Formula, Symmetry, System, Theory, Remark, Result, observed
LaRuSi2, #11, -, DFT (r2SCAN), -, energy of formation -0.88 eV/atom, -
VCo, #65, ISPIN = 1, DFT (r2SCAN), -, energy of formation -0.01 eV/atom, -
SiPN3, P21, -, hybrid DFT (HSE06), -, theoretical least direct gap 5.88 eV, -
Zr2AlN MAX phase, -, -, DFT-PBEsol, -, shear modulus 101 GPa; Young's modulus 247 GPa, -
Y4ZnSe3, #139, -, the RPA on the bulk modulus (on r²SCAN's orbitals), -, bulk modulus by the RPA 76.5 GPa, -
Ag3Sb, #59, -, DFT (r2SCAN), -, volume 19.5 Å³/atom, volume 19.03 Å³/atom (diffraction)
ReCo2, Fd-3m, (311) surface, DFT (r2SCAN), -, work function 4.75 eV, -
CuV4O11, #8, -, hybrid DFT (HSE06), the magnetic order is undecided, net moment 0.06 μB/atom, -
alpha-tellurium(IV) oxide(112), #92, -, DFT (r2SCAN), -, surface energy 0.53 J/m2, -
Co6Sn2B, #225, -, "r²SCAN, at 300 K with vibrations", -, volume at 300 K with vibrations by r2SCAN 12.04 Å³ per atom, -
SiClF3 (silicon chloride trifluoride), #36, -, evGW0, -, theoretical band gap 11.43 eV, -
γ-MoC, P-6m2, -, DFT (r2SCAN), -, shear modulus 254 GPa; Young's modulus 618 GPa, -
YBO3, Pnma, -, DFT (r2SCAN), -, electronic permittivity by r2SCAN 3.50, -
palmierite-type Ba3Nb2O8(01-15), -, -, DFT (r2SCAN), -, surface energy 0.63 J/m2, -
PdSeS, P212121, -, "an optimally tuned hybrid (PBE-based, with a spin-orbit correction)", -, "theoretical excess of the least direct gap over the band gap, by the optimally tuned hybrid 0.73 eV", -
Li4MnFe3(BO3)4, #1, -, hybrid DFT (HSE06), -, theoretical least direct gap 3.38 eV, -